Computed values

r2SCAN+U run on Li2CrF6 (P42/mnm) finished: V/N = 10.2 Å³ per atom; vs experiment: Li2CrF6 (P21/c): volume = 10.38 Å³/atom (diffraction)
r2SCAN+D4 run on monoclinic NbOBr2 (C2/m, #12) finished: V/N = 23.1 Å³ per atom
DFT (r2SCAN) run on rhombohedral Ti3N2H (R3m, #160) finished: V/N = 9.6 Å³ per atom
DFT (r2SCAN) run on orthorhombic NiLaC2 (Amm2, #38) finished: V/N = 13.9 Å³ per atom
DFT (r2SCAN) run on CuGaF6 (R-3) finished: V/N = 11.1 Å³ per atom
r2SCAN+rVV10 run on rhombohedral SnCaPBr (R3m, #160) finished: V/N = 28.3 Å³ per atom
DFT (r2SCAN) run on tetragonal In3Li2 (P4/mbm, #127) finished: V/N = 21.2 Å³ per atom
r2SCAN+rVV10 run on Cd(OH)Cl (P63mc) finished: V/N = 14.7 Å³ per atom; vs experiment: volume = 14.87 Å³/atom (diffraction)
hybrid DFT (HSE06) run on cubic WHgBa2O6 (Fm-3m, #225) finished: V/N = 15.1 Å³ per atom
DFT (r2SCAN) run on orthorhombic ZrPa (Pnma, #62) finished: V/N = 23.9 Å³ per atom
DFT (r2SCAN) run on Rb2AlF5 (P4/mmm) finished: V/N = 18.0 Å³ per atom
DFT (r2SCAN) run on tetragonal HgTl2Br4 (P4/mmm, #123) finished: V/N = 31.7 Å³ per atom
DFT (LDA) run on rhombohedral Sc2B (R-3m, #166) finished: V/N = 16.1 Å³ per atom
r2SCAN+rVV10 run on triclinic Pd2Li3Br7 (P-1, #2) finished: V/N = 22.9 Å³ per atom
hybrid DFT (HSE06) run on rhombohedral ScZn2NaO4 (R-3m, #166) finished: V/N = 11.8 Å³ per atom
r2SCAN+rVV10 run on ZrGeSb (P4/nmm) finished: V/N = 21.0 Å³ per atom
DFT (r2SCAN) run on hexagonal AuYSi (P63mc, #186) finished: V/N = 20.6 Å³ per atom; vs experiment: volume = 20.03 Å³/atom (diffraction)
r2SCAN+D3 run on monoclinic Ba2N2Te (C2/m, #12) finished: V/N = 27.5 Å³ per atom
DFT (r2SCAN) run on rhombohedral YSr2SbO6 (R-3, #148) finished: V/N = 14.1 Å³ per atom
r2SCAN+D4 run on orthorhombic CdBiO2Br (Cmcm, #63) finished: V/N = 19.1 Å³ per atom
DFT (r2SCAN) run on orthorhombic IrY2 (Pbcm, #57) finished: V/N = 25.8 Å³ per atom
DFT-PBE run on ThSbTe (Immm) finished: V/N = 32.4 Å³ per atom
DFT (r2SCAN) run on tetragonal Li2Ge2NbB3O12 (I-4, #82) finished: V/N = 11.1 Å³ per atom
DFT (r2SCAN) run on NiAuSn2 (P-3m1) finished: V/N = 19.5 Å³ per atom